First-principles data

LaSc4 [I4/mmm], +1.2% [001] uniaxial strain by SevenNet-l3i5 (machine-learned potential) => volume 26.6 Å3/atom
WC-type MoC by r2SCAN meta-GGA => volume 10.3 Å3/atom
low cristobalite (SiO2), +3% [001] uniaxial strain by r2SCAN-L => volume 14.4 Å3/atom; vs measured: unstrained SiO2 (P41212): volume = 14.40 Å³/atom (338 K, diffraction)
InGa3Sb2As2 [Pmm2] by r2SCAN meta-GGA => volume 27.1 Å3/atom
Sc2SeTe2 [R-3m] by optB86b-vdW => volume 26.9 Å3/atom
CsRbLi2Te2 [P4mm] by r2SCAN+D4 => volume 33.9 Å3/atom
MgSbTe2Br [C2/m] by HSE06 hybrid DFT => volume 32.4 Å3/atom
cubic ZrAl3, 6 GPa by EAM (force field) => volume 17.2 Å3/atom; vs measured: ZrAl3 (I4/mmm) at ambient pressure: volume = 17.28 Å³/atom (diffraction)
GeSi2 [I4_1/amd], biaxial ε∥ = +0.8%, (001) plane by DFT-LDA => volume 20.7 Å3/atom
Mg3Zn2O5 [R-3m], at 2 GPa by r2SCAN meta-GGA => volume 9.3 Å3/atom
HfMnAu4 [C2/m] by r2SCAN meta-GGA => volume 17.7 Å3/atom
Pd4S [P-42_1c], +1% [110] uniaxial strain by r2SCAN+D3(BJ) => volume 14.6 Å3/atom
InPS4 [I-4], +1% [001] uniaxial strain by PET-OMat-S (machine-learned potential) => volume 26.3 Å3/atom; vs measured: unstrained InPS4 (I-4): volume = 23.87 Å³/atom (diffraction)
GePb2 [P3m1] by r2SCAN+SOC => volume 35.2 Å3/atom
HfTi2Te6 [P-31m], biaxial ε∥ = -2%, (0001) plane by rVV10 => volume 28.5 Å3/atom
Sr2TaO4 [I4/mmm], 2 GPa by r2SCAN meta-GGA => volume 14.4 Å3/atom
CdGaAlSeS2Te [P1] by PET-OMat-S+D3(BJ) (machine-learned potential) => volume 25.4 Å3/atom
HfZrS4 [C2/m], -1.5% uniaxial strain along [010] by DFT-LDA => volume 21.3 Å3/atom
MgPb3SnTe5 [R3m] by mBEEF => volume 32.1 Å3/atom
InGaSSe [P3m1], biaxial ε∥ = +1.5%, (0001) plane by r2SCAN+D3(BJ) => volume 25.8 Å3/atom
Cu3AlGa2O6 [C2/m] by MACE-MPA-0 (machine-learned potential) => volume 11.1 Å3/atom
CaTiB4 [P6/mmm] by SevenNet-0 (machine-learned potential) => volume 10.2 Å3/atom
AlSiS [R-3m] by optB88-vdW => volume 21.7 Å3/atom
SrCaNI [P-3m1], biaxial ε∥ = -0.5%, (0001) plane by AM05 => volume 24.2 Å3/atom